r2SCAN predicts that ErCoB4 in Pbam has an energy of formation of -0.64 eV/atom.
r2SCAN predicts that the (201) CdZn3Sb8 surface in C2, monoclinic has a surface energy of 0.40 J/m2.
Boltzmann equation in PET-MAD, on a structure that the potential relaxed and DFT didn't, with Ge's mass set to 31 predicts that Pt2GeP2S in P2_1, monoclinic (temperature: 300, mass of: Ge, mass: 31.0) has a mean lattice thermal conductivity at 300 K by the Boltzmann equation in a learned potential, with one element's mass changed of 33.06 W/(m K), a lattice thermal conductivity in its best direction at 300 K by the Boltzmann equation in a learned potential, with one element's mass changed of 33.53 W/(m K), a lattice thermal conductivity in its worst direction at 300 K by the Boltzmann equation in a learned potential, with one element's mass changed of 32.36 W/(m K), a ratio of the best direction's lattice thermal conductivity to the worst's at 300 K by the Boltzmann equation in a learned potential, with one element's mass changed of 1.04, a mean lattice thermal conductivity with one isotope of each element at 300 K by the Boltzmann equation in a learned potential, with one element's mass changed of 33.90 W/(m K) and a mean width of the phonons, as a share of their frequency, at 300 K by the Boltzmann equation in a learned potential, with one element's mass changed of 0.26 %.
r2SCAN gives Mg2TiB6 in Pbam, orthorhombic a net moment of 0.00 μB/atom.
HSE06 predicts that CuTiNbO5 in P2_1, monoclinic has an energy of formation of -2.49 eV/atom.
r2SCAN+rVV10 predicts that Zn3TeSe2 in Cc, monoclinic has a volume of 24.2 Å³/atom.
r2SCAN+U predicts that CuAl2O4 in I4_1/amd, tetragonal (remark: without scattering by spins) has a lattice thermal conductivity along a at 300 K by the Boltzmann equation in r2SCAN+U of 5.99 W/(m K), a lattice thermal conductivity along b at 300 K by the Boltzmann equation in r2SCAN+U of 5.99 W/(m K), a lattice thermal conductivity along c at 300 K by the Boltzmann equation in r2SCAN+U of 6.62 W/(m K), a lattice thermal conductivity in its best direction at 300 K by the Boltzmann equation in r2SCAN+U of 6.62 W/(m K) and a mean lattice thermal conductivity with one isotope of each element at 300 K by the Boltzmann equation in r2SCAN+U of 6.22 W/(m K).
PBEsol predicts that Y4BiTe3 in Pm-3m, cubic (wavelength: 633, thickness: 10) has a least plasma energy over polarisations of 4.83 eV, a ratio of the second-greatest to the greatest of the three principal plasma energies of 1, a reflectance at 633 nm of 25 %, a plasmonic quality −ε1/ε2 at 633 nm of 0.00, a lightness L* of 60 and a redness a* of -3.
DD-r2SCANH with spin-orbit coupling predicts that NaLaFe6Pt2Sb24 in R-3, rhombohedral has a theoretical band gap of 0.66 eV.
r2SCAN gives the (112) surface of ScCuAl4 in P4/mmm a surface energy of 1.37 J/m2.
r2SCAN predicts that TiNBr in P4/nmm, tetragonal has a bulk modulus of 29 GPa.
r2SCAN predicts that YZn10Al2 in Fmmm has a net moment of 0.00 μB/atom.
HSE06 gives Ho4In2O9 in Cmc2_1, orthorhombic (remark: 4f levels left out) a theoretical least direct gap of 4.10 eV.
HSE06 predicts that Cs2Tl8Al10HfGe9O40 in P-4, tetragonal has a static permittivity of 12.7.
r2SCAN+rVV10 gives HgIn2Se4 in P-42m, tetragonal a volume of 28.6 Å³/atom. In experiments on HgIn2Se4 (I-4), the volume is 28.00 Å³/atom (diffraction).
r2SCAN predicts that the (0001) MgBeBN surface in P-3m1, trigonal has a surface energy of 1.62 J/m2.